Simulation summary

## FeCsOSe (Ima2)
a study of an altermagnet's splitting in HSE06 (with r2SCAN's k-mesh correction) results
mean altermagnetic splitting in HSE06: 0.063 eV

## MgCuZn (Imma)
the RPA on formation and cohesion (on PBEsol's orbitals) results
cohesive energy by the RPA: 2.09 eV per atom
formation energy by the RPA: -0.20 eV per atom

## LaAsSe (Pnma)
GGA-PBE results
density: 6.29 g/cm³
energy above competing phases: 32 meV/atom
cohesive energy: 4.80 eV/atom

## zirconium disulfide (P-3m1)
HSE06+D3 results
volume: 21 Å³ per atom

## Fe2MnCoO6 (R3)
r2SCAN+U results
theoretical least direct gap: 1.46 eV

## BeBaSi2O6 (P1)
HSE results
theoretical band gap: 6.9 eV

## RuCrSr3O7 (I4mm)
r²SCAN results
largest atomic moment: 1.98 μB
magnetisation: 0.01 T
size of the spin polarisation at Fermi level: 95 %
lead of parallel spins over the best other order: -64 meV per magnetic atom

## NaTaN2 (R-3m)
GGA-PBE results
energy of formation: -0.9 eV per atom

## cubic IrSrO3
r²SCAN results
largest atomic moment: 0.39 μB
magnetisation: 0.00 T
size of the spin polarisation at Fermi level: 0.0 %
lead of parallel spins over the best other order: -8 meV per magnetic atom

## Ba3Ir(CN)3 (P-6)
r²SCAN results
net moment: 0.0 μB per atom

## Bi2RbF7 (C2)
HSE results
net moment: 0.0 μB per atom

## GaPdGd (Pnma)
GGA-PBE results
largest atomic moment: 6.96 μB
magnetisation: 0.00 T
size of the spin polarisation at Fermi level: 0.0 %
lead of parallel spins over the best other order: -3 meV per magnetic atom

## Li9SbAs2 (R-3m)
HSE results
theoretical band gap: 1.4 eV

## dicalcium ferrite (Pmn21)
r2SCAN+U results
volume: 13 Å³ per atom
observed: Ca2Fe2O5 (Pnma): volume = 12.38 Å³/atom (diffraction)

## Sn2GaV2 (Cmce)
GGA-PBE results
density: 7.58 g/cm³
energy above competing phases: -6 meV/atom
cohesive energy: 4.07 eV/atom
states at Fermi level: 0.58 per eV per atom

## RuPdBaO5 (Cmcm)
r²SCAN results
density: 6.43 g/cm³
cohesive energy: 4.86 eV/atom
states at Fermi level: 0.117 per eV per atom

## Ba2LaCuTiO7 (I4mm)
r²SCAN results
largest atomic moment: 0.77 μB
magnetisation: 0.00 T
lead of parallel spins over the best other order: -166 meV per magnetic atom

## MgLi4P2 (R3m)
LAK results
volume: 15 Å³ per atom

## gold(III) fluoride (P6122)
r2SCAN+rVV10 results
density: 7.11 g/cm³
energy above competing phases: -52 meV/atom
cohesive energy: 2.77 eV/atom
observed: density = 6.75 g/cm³ (hexagonal, 298 K)

## RuMnYO6 (P-31c)
r²SCAN results
net moment: 0.0 μB per atom

## Fe4F13 (R-3m)
r2SCAN+U results
energy of formation: -2.5 eV per atom

## Bi2AgNa3O6 (C2)
r²SCAN results
energy above competing phases: 24 meV/atom

## SnCs4F6 (Imm2)
rVV10 results
volume: 26 Å³ per atom

## InPd2Gd (Fm-3m)
r²SCAN results
size of the spin polarisation at Fermi level: 0.0 %